We ran the study of adsorption in HSE06 (starting from r2SCAN's structures) on the (01-18) surface of HfNb3C4 [R-3m] and found that its adsorption energy of H by HSE06 is -0.077 eV.
We ran DFT (r2SCAN) on interstitial Ni in PdAs2O6 [P-31m] (remark: for that concentration alone, with the framework broken) and found that its binding energy of one added Ni atom is -1.77 eV.
We ran r2SCAN+rVV10 on rhombohedral BiSbSi₂Te₆ [No. 146] and found that its bulk modulus is 24 GPa.
We ran DFT (r2SCAN) on the (010) surface of Y3Cu5 [Cmcm] and found that its work function is 2.93 eV.
Experiment gives NaScGe2O6 (C2/c) a volume of 12.38 Å³/atom (293 K, diffraction). When NaScGe₂O₆ pyroxene is calculated with DFT (r2SCAN), the volume is 12.4 Å³ per atom.
When the (101̄4) facet of hexagonal Ba₃Bi₂MgO₉ [No. 194] is calculated with r2SCAN+rVV10, the surface energy is 1.16 J/m².
We ran the study of doping limits (r2SCAN+rVV10, against HSE06's band edges) on tetragonal Ca₃BN₃ [No. 123] and found that its n-type doping limit below the conduction-band bottom is -0.646 eV and its p-type doping limit above the valence-band top is -0.12 eV.
We ran the study of doping limits (r2SCAN, against HSE06's band edges) on tetragonal CdIn₂SnAs₄ [No. 121] and found that its n-type doping limit below the conduction-band bottom is -0.682 eV and its p-type doping limit above the valence-band top is 0.20 eV.
We ran DFT (r2SCAN) on monoclinic Bi₅Se₅S₂ [No. 12] and found that its mean surface energy of the equilibrium shape is 0.22 J/m², its share of the equilibrium shape on its main form of face is 34 %, its flatness of the equilibrium shape is 1.43, its elongation of the equilibrium shape is 1.02, its sphericity of the equilibrium shape is 0.87 and its formation energy of a 5 nm particle is -0.302 eV per atom.
When Heusler ScPt₂In is calculated with DFT (r2SCAN), the density is 13.01 g/cm³, the energy above competing phases is 12 meV/atom, the cohesive energy is 5.46 eV/atom and the states at Fermi level is 0.43 per eV per atom.
We ran r2SCAN+DMFT at 600 K with a fixed double counting on MnFeAl [P4/nmm] (double counting: fixed, kelvin: 600) and found that its magnetic ions' share of the states at the poorer edge of the gap by DMFT, taken as 0 if there is no gap or a wide band sets it is 0.00 %.
We ran hybrid DFT (HSE06) on CaZr2O5 [Cmcm] and found that its calculated band gap is 5.98 eV.
When the (110) facet of cubic HfMnFe₄ [No. 216] is calculated with DFT (r2SCAN), the surface energy is 2.31 J/m².
We ran DFT (r2SCAN) on rhombohedral Sc₄Zn₃Al [No. 166] and found that its shear modulus is 51 GPa and its Young's modulus is 127 GPa.
When Ni2GeO4 (Fd-3m) is measured, the ordered moment is 2.2 μB (cubic, for Ni, 4.2 K). When Ni2GeO4 [Fd-3m] is calculated with r2SCAN+U, the largest atomic moment is 1.70 μB, the magnetisation is 0.00 T and the lead of parallel spins over the best other order is -3 meV per magnetic atom.
We ran r2SCAN+rVV10 on V3N2 [R-3c] and found that its elongation of the equilibrium shape is 1.12, its flatness of the equilibrium shape is 1, its mean surface energy of the equilibrium shape is 2.66 J/m², its formation energy of a 5 nm particle is -1.008 eV per atom and its sphericity of the equilibrium shape is 0.95.